DFT results

formula	space group	case	method	remark	result	measured
Hf2ZrIrAu2Al3	Amm2	(0 1 0) facet, 17.5 Å slab	DFT (r2SCAN)	-	E_vac − E_F 3.67 eV	-
Ca4Mg	P-42_1c	(1 1 0) facet, 9.9 Å slab	DFT (PBEsol)	-	specific surface energy 0.52 J/m^2	-
CaCdPH	P6_3mc	neutral cadmium monovacancy (V_Cd), 32-atom host supercell	DFT (r2SCAN)	-	mean outward displacement of first-shell atoms from the defect site 0.061 Å; maximum change in position of a host atom 0.200 Å	-
CuBSSe	Cc	(0 1 0) facet, 14.4 Å slab	DFT-LDA	doubtful: it includes the strain energy of another functional's geometry	specific surface energy 0.61 J/m^2	-
TiSn2S2Se4	P-3m1	P substituting for Se (next to 3 Ti), 1 in 16	rVV10	doubtful: the moment doesn't fit the electron count, so bands are partly filled on this k-mesh	total spin moment m_s of the cell 0.555 μB; maximum site-projected spin moment 0.074 μB	-
In6P4AsSb	C2	neutral phosphorus monovacancy (V_P) (site 1 of 4), 36-atom supercell, referenced to the pure elements	DFT (PBEsol)	-	defect formation energy 2.28 eV	-
Pt7Ag6	R-3m	(10-11) facet, 4.5 Å slab	hybrid DFT (HSE06)	-	average DOS within approximately ±0.2 eV of the Fermi level 0.539 states/eV per atom	-
W2Ag2CuAl3	P4mm	Zr substituting for W (next to 4 Ag, 4 Al and 4 Cu), 1 in 8	PET-OMat-S (machine-learned potential)	-	energy of substitution -1.57 eV	-
SrPt2Si	P6_222	(11-20) facet, 4.1 Å slab	hybrid DFT (HSE06)	doubtful: it includes the strain energy of another functional's geometry	specific surface energy 1.22 J/m^2	-
Nb5W4Mo	P4/mmm	(110) surface, 4.5 Å film	hybrid DFT (HSE06)	doubtful	average DOS within approximately ±0.2 eV of the Fermi level 1.196 states/eV per atom	-
Ni2SnTe2	P63/mmc	sheet, 1 layer	TM	-	average DOS within approximately ±0.2 eV of the Fermi level 0.523 states/eV per atom	-
Ga2STe2	Imm2	(1 0 0) facet, 8.2 Å slab	DFT (PBEsol)	-	calculated bandgap energy 1.29 eV	-
CuNiIrS4	Imma	niobium-on-iridium substitution (Nb_Ir), substituted fraction x = 1/4	DFT (r2SCAN)	-	lattice parameter along the a axis 6.903 Å; unit-cell edge length b 6.854 Å; unit cell dimension c 9.744 Å; ⟨d_NN⟩ (dopant site, 6-fold coordination) 2.468 Å; per-atom volume change ΔV/V_0 0.833 %	-
Al2PN	Cm	(0 1 0) facet, 10.4 Å slab	DFT (PBEsol)	-	ionization potential (IP) 5.65 eV	-
TaNbSn4	I4/mcm	neutral antisite niobium on the tin sublattice (Nb_Sn), 24-atom host supercell	optB86b-vdW	-	average DOS within approximately ±0.4 eV of the Fermi level 0.629 states/eV per atom	-
Cs2Te3	Cmc2_1	-	HSE06@PBE	-	calculated direct gap E_g,dir 1.159 eV	-
Rh5Co	P-3m1	-	PET-OMat-S (machine-learned potential)	-	volume per atom 13.6 Å³ per atom	-
Hf6NiTe2	P31m	neutral Te interstitial, 27-atom cell	HISS	-	average DOS within approximately ±0.4 eV of the Fermi level 0.524 states/eV per atom	-
BaMgAuGa2	Imm2	-	MS2	doubtful: it includes the strain energy of another functional's geometry	E_form -0.51 eV atom⁻¹	-
RhCo	P3m1	silver-on-rhodium substitution (Ag_Rh) (site 5 of 7), 14.3% Ag-doped	PBEsol+SOC	-	average DOS within approximately ±0.4 eV of the Fermi level 1.255 states/eV per atom; total spin moment m_s of the cell 13.72 μB; maximum site-projected spin moment 1.884 μB; magnitude of the largest atomic orbital magnetic moment 0.102 μB	-
Mn2Fe4PdNi5	P2/m	-	HSE12s	-	average DOS within approximately ±0.4 eV of the Fermi level 0.264 states/eV per atom; spin polarization near the Fermi level -34.19 %; maximum site-projected spin moment 4.015 μB	-
Pt5Ag	Cmmm	(0 1 0) facet, 11.8 Å slab	vdW-DF-C09	-	E_vac − E_F 5.84 eV	-
V4C2Si	Cmcm	Ge substituting for Si, 1 in 6	MACE-MPA-0 (machine-learned potential)	-	energy of substitution 0.45 eV	-
ZrVF6	I4/mmm	neutral Zr vacancy, 32-atom cell, from the pure elements	DFT (r2SCAN)	doubtful	defect formation energy 9.71 eV	-
CaTi2O4	Cmcm	aluminum-on-titanium substitution (Al_Ti), substituted fraction x = 1/12	DFT (PBEsol)	-	average DOS within approximately ±0.4 eV of the Fermi level 0.397 states/eV per atom	-
MgSnCoF6	P312	(11-20) facet, 8.0 Å slab	DFT (r2SCAN)	-	EA 3.82 eV	-
Ag3Cd2BiO6	C2/m	(0 1 0) facet, 15.2 Å slab	DFT (r2SCAN)	-	average nearest-neighbor distance ⟨d_NN⟩ 2.108 Å; separation of the film's two opposite outermost atomic planes 13.23 Å; minimum interatomic distance 2.044 Å	-
CsRbBi2S4	C2	(1 0 0) facet, 7.8 Å slab	DFT (PBEsol)	-	EA 2.66 eV	-
Ni9Hf7Ti2	Cm	-	DFT (r2SCAN)	-	average DOS within approximately ±0.4 eV of the Fermi level 0.897 states/eV per atom	-
AgSbS2	P2/c	(100) surface, 9.8 Å film	DFT (r2SCAN)	-	calculated direct gap E_g,dir 1.275 eV	bulk AgSbS2 (miargyrite, monoclinic, Cc): band gap = 1.72 eV (powder, diffuse reflectance spectroscopy)
Ti3Sn	Cmcm	(110) surface, 5.0 Å film	DFT (PBEsol)	-	specific surface energy 1.73 J/m^2	-
AsTe	C2/m	-	r2SCAN+D3(BJ)	-	calculated bandgap energy 0.00 eV	-